Simulation summary

| Compound | Space group | Case | observed | Functional | Remark | Result |
|---|---|---|---|---|---|---|
| LiAs3O8 | No. 12 | -3% biaxial strain in the (001) plane | - | DD-r2SCANH | - | computed smallest direct gap 4.981 eV |
| Ag3ZrSe4 | No. 38 | - | - | r2SCAN meta-GGA | - | computed band gap 0.00 eV |
| layered perovskite Sr2Nb2O7 | No. 36 | -1.5% biaxial strain in the (001) plane | Sr2Nb2O7 (Cmc21): a = 3.933, b = 26.726, c = 5.683 Å (diffraction, on the paper's own axes); unstrained Sr2Nb2O7 (Cmc21): density = 5.1 g/cm³ (X-ray density) | r2SCAN meta-GGA | - | lattice constant a 3.905 Å; lattice constant b 26.50 Å; lattice constant c 5.823 Å; density 5.214 g/cm³; mean distance to the nearest neighbour 2.003 Å; shortest distance from O to its first shell of neighbours 1.812 Å |
| α-UH2O4 | - | +1% biaxial strain in the (100) plane | - | HSE06 hybrid DFT | - | computed smallest direct gap 3.970 eV; hole mass (harmonic mean over directions) 1.344 m_e |
| HfWNbC3 | No. 156 | - | - | HSE12s | - | density of states within about 0.2 eV of the Fermi level 0.282 states/eV per atom |
| RhC6N6H3 | P-31m | on the lattice of CoC6N6H3 | - | r2SCAN meta-GGA | doubtful | hole mass (harmonic mean over directions) 2.493 m_e |
| Hf2ZnC | Cmcm | - | - | PET-OMAD-S (machine-learned potential) | - | formation energy -0.66 eV per atom |
| SeS2 | R-3m | - | - | r2SCANh | - | computed smallest direct gap 1.525 eV |
| Rh3GaGe2 | P6/mmm | - | - | GGA-PBEsol | - | volume 16.3 Å³ per atom |
| HgBr2 | No. 36 | - | - | SevenNet-l3i5+D3(BJ) (machine-learned potential) | without LO-TO splitting | highest zone-center phonon frequency 218 cm⁻¹ |
| LaFe2Pb | No. 194 | - | - | r2SCAN meta-GGA | doubtful | lowest optical phonon at the zone centre (negative if imaginary) -51.69 cm⁻¹ |
| ordered Zr0.25Hf0.75Si0.75Ge0.25 | No. 6 | - | - | DFT-LDA | doubtful: it includes the strain energy of another functional's geometry | formation energy -0.88 eV per atom |
| AuSi4As2 | No. 12 | - | - | r2SCAN meta-GGA | - | mean distance from the As site to its 5 nearest neighbours 2.586 Å |
| Sc6Ru4FeCo | P4/mmm | +3% uniaxial strain along [100], other dimensions held | - | HSE06 hybrid DFT | doubtful | energy relative to the unstrained cell 9.440 meV/atom; uniaxial stress, positive in tension 5.985 GPa |
| CsHgN3O6 | No. 146 | -3% biaxial strain in the (0001) plane | - | TASK | - | mean electron effective mass 0.40 electron masses |
| LuMoN3 | No. 40 | - | - | WC | - | computed band gap 0.85 eV |
| Ti9Al3C2N | P-3m1 | -1.2% biaxial strain in the (10-10) plane | - | DFT-LDA | - | computed band gap 0.00 eV |
| rock-salt PbTe | - | - | volume = 29.18 Å³/atom (diffraction) | MACE-MPA-0 (machine-learned potential) | - | volume 35.4 Å³ per atom |
| FeAg3F7 | No. 65 | +3.6% shear strain between [100] and [001] | - | LAK | - | density of states within about 0.4 eV of the Fermi level 0.337 states/eV per atom; spin polarisation near the Fermi level 61.91 %; largest spin moment on one atom 4.285 μB |
| ordered Sc4As0.5P0.5Bi3 | No. 71 | - | - | BEEF-vdW | - | volume 25.8 Å³ per atom |
| Nb2ZrTaW4Si4 | No. 38 | - | - | r2SCAN meta-GGA | - | elastic Debye temperature 420.0 K |
| Ti2Fe2RhCuAl2 | No. 115 | - | - | HSE06 hybrid DFT | doubtful | density of states within about 0.2 eV of the Fermi level 0.311 states/eV per atom |
| Li2CrBr4 | C2/m | +1.6% biaxial strain in the (010) plane | - | HSE06 hybrid DFT | - | longest distance from Li to its first shell of neighbours 2.944 Å; strain normal to the (010) plane -1.012 % |
| Cs2LiLuI6 | No. 123 | P4/mmm order with 67% unlike pairs | - | HSE06 hybrid DFT | - | volume 43.5 Å³ per atom |